DFT results

formula; symmetry; theory; result; measured
P1 Y3; Pnma, #62; r2SCAN; E_form -0.87 eV per atom; -
HgScAsI2; P3m1; r²SCAN+rVV10; volume per atom 32.3 A^3/atom; -
Ag1 S2 Y1; R-3m, #166; r2SCAN; total (electronic + ionic) dielectric constant 25.0; -
Al2 Cd1 Te4; P-3m1, #164; rev-vdW-DF2; net magnetization 0.00 μB/atom; -
Li1 Mo1 O2; R-3m, #166; r²SCAN+U; net magnetization 0.00 μB/atom; -
KCl3; Pbca; r2SCAN; r2SCAN-calculated ε_inf 3.01; -
Ga2 O7 Si2; P-1, #2; r²SCAN, of the electrons alone, at long wavelengths; "index of refraction 1.737; linear birefringence 0.040"; -
Hf1 O2 Se2 Zr1; R3m, #160; r²SCAN with independent particles and HSE06's gap; "ε_∞ (IPA) 6.82; variation of the optical absorption onset with polarisation 0.02 eV; theoretical maximum solar cell efficiency for a film 500 nm thick 10.6 %; absorption coefficient at 589 nm 0.00 per μm"; -
Cs1 Cu1 I4; Cm, #8; r²SCAN+rVV10; "energy width ΔE of the transparent range above the lowest plasmon resonance 1.00 eV; photon-energy span of the hyperbolic band 3.14 eV; C*_ab 2; lightness in CIE L*a*b* colour space 65; redness (a*) -1; color coordinate b* 2"; -
BIBO (BiB3O6); -; HSE06; volume per atom 11.8 A^3/atom; volume 11.13 Å³/atom (diffraction)
H1 K2 Nb1 O4; Pc, #7; r2SCAN; volume per atom 13.9 A^3/atom; -
Th2Cu; I4/mcm; r2SCAN; "D_calc 11.48 g/cm³; energy above the convex hull of competing phases 12 meV/atom; cohesive energy of the solid 5.34 eV per atom; electronic density of states at the Fermi level N(E_F) 1.10 per eV per atom"; -
Ca1 Ni2 Si1; P6_3/mmc, #194; r²SCAN, from the Fermi surface; ⟨ħω_p⟩ 5.50 eV; -
alpha-ZrNI; Pmmn, #59; r²SCAN, of the electrons alone, at long wavelengths; "linear birefringence 0.488; index of refraction 2.442"; -
CuAu-ordered GaAlAs2; P-4m2; r²SCAN+rVV10; "D_calc 4.53 g/cm³; energy above the convex hull of competing phases 4 meV/atom; cohesive energy of the solid 3.74 eV per atom"; -
Ba1 Bi1 Na1; P-62m, #189; HSE06; calculated E_g^dir 0.90 eV; -